## Ni3Sn (P63/mmc)
LDA results
electronic density of states near the Fermi level (within about 0.4 eV): 0.831 states/eV per atom

## TiTaNbHf₂C₅ (Imm2, no. 44)
SCAN results
electronic density of states near the Fermi level (within about 0.4 eV): 0.244 states/eV per atom

## Ga₃AsN₂ (I4̄m2, no. 119)
r2SCAN results
electronic density of states near the Fermi level (within about 0.4 eV): 0.065 states/eV per atom

## WReO6 (Pmma)
PW91 results
electronic density of states near the Fermi level (within about 0.4 eV): 0.142 states/eV per atom

## Sn₄GeSi₃ (Pm, no. 6)
PBE results
electronic density of states near the Fermi level (within about 0.4 eV): 0.121 states/eV per atom

## copper gallium disulfide (Pmn2₁, no. 31), point defect Ge_Ga, dopant: Ge, 12.5%
r2SCAN results
remark: doubtful
electronic density of states near the Fermi level (within about 0.4 eV): 0.138 states/eV per atom

## Rh₅Pt₃ (I4/mmm, no. 139)
revPBE results
electronic density of states near the Fermi level (within about 0.4 eV): 1.517 states/eV per atom

## MoWTe₄ (P2₁/m, no. 11), point defect Sb_Te (site 4 of 4), dopant: Sb, 6.25%
PBE+D3(BJ) results
electronic density of states near the Fermi level (within about 0.4 eV): 0.324 states/eV per atom

## copper oxide (CuO) (P6<sub>3</sub>mc), B-for-Cu substitution (site 3 of 3), 1 of 18 replaced
LDA results
electronic density of states near the Fermi level (within about 0.4 eV): 1.022 states/eV per atom
spin polarisation near the Fermi level: -0.78 %
M_tot per cell: 0.311 μ_B
highest spin moment of any atom: 0.032 μ_B

## Si₂CGe (R3m, no. 160), neutral point defect C_Ge, periodic cell with 28 atoms
PBEsol results
electronic density of states near the Fermi level (within about 0.4 eV): 0.206 states/eV per atom

## Pd₂GeSi (Pmc2₁, no. 26)
PBEsol results
electronic density of states near the Fermi level (within about 0.4 eV): 0.261 states/eV per atom

## NiPd₂Pt₅Si₈ (Pm, no. 6), point defect Ga_Si (site 1 of 8), dopant: Ga, 12.5%
PBE results
electronic density of states near the Fermi level (within about 0.4 eV): 0.253 states/eV per atom

## Pt₄S₂Se₃Te₃ (P3m1, no. 156), point defect Cl_S (site 1 of 2), dopant: Cl, 25%
LDA results
electronic density of states near the Fermi level (within about 0.4 eV): 0.385 states/eV per atom

## Zn₂AuNi₂Ti (P4mm, no. 99)
PBE results
electronic density of states near the Fermi level (within about 0.4 eV): 0.729 states/eV per atom
spin polarisation near the Fermi level: 7.58 %

## SrAl4 (I4/mmm), Y substituting for Sr, 1 in 5
PBEsol results
electronic density of states near the Fermi level (within about 0.4 eV): 0.346 states/eV per atom

## NiCo₃Si₄ (P2₁, no. 4)
PBE results
electronic density of states near the Fermi level (within about 0.4 eV): 0.366 states/eV per atom

## C15 HfZn2 (Fd-3m), Mo substituting for Hf, 1 in 8
PBEsol results
electronic density of states near the Fermi level (within about 0.4 eV): 0.850 states/eV per atom

## tungsten mononitride (P6₃mc, no. 186), (101̄0) face, d_slab = 5.1 Å
PBEsol results
remark: doubtful
electronic density of states near the Fermi level (within about 0.4 eV): 0.808 states/eV per atom

## La7RuPdTe2 (Cm)
r2SCAN results
electronic density of states near the Fermi level (within about 0.4 eV): 0.952 states/eV per atom

## AgCuAl3 (P3m1), neutral Al vacancy (12-fold site), 30-atom cell
PBEsol results
electronic density of states near the Fermi level (within about 0.4 eV): 0.290 states/eV per atom

## Ti₂CN (R3̄m, no. 166), neutral point defect v_Ti (next to 6 C), periodic cell with 32 atoms
PBE results
electronic density of states near the Fermi level (within about 0.4 eV): 0.285 states/eV per atom

## MoTiS₄ (P6̄m2, no. 187), point defect Sc_Mo, on 1 of 4 sublattice sites
rev-vdW-DF2 results
electronic density of states near the Fermi level (within about 0.4 eV): 0.526 states/eV per atom

## Al₂Zr₄CN (P3̄m1, no. 164), point defect Ta_Zr (next to 3 N), on 1 of 16 sublattice sites
PBE results
electronic density of states near the Fermi level (within about 0.4 eV): 0.384 states/eV per atom

## ruthenium metal (Cmcm, no. 63)
PBEsol results
electronic density of states near the Fermi level (within about 0.4 eV): 0.801 states/eV per atom
Drude plasma energy ħω_p averaged over directions: 8.923 eV
directionally averaged resistivity–mean free path product: 4.566 10⁻¹⁶ Ω m²
measured: Ru (P63/mmc): product of resistivity and mean free path = 5.06 10⁻¹⁶ Ω m² (film, by Fuchs' model, Fuchs-Sondheimer fit of resistivity against thickness)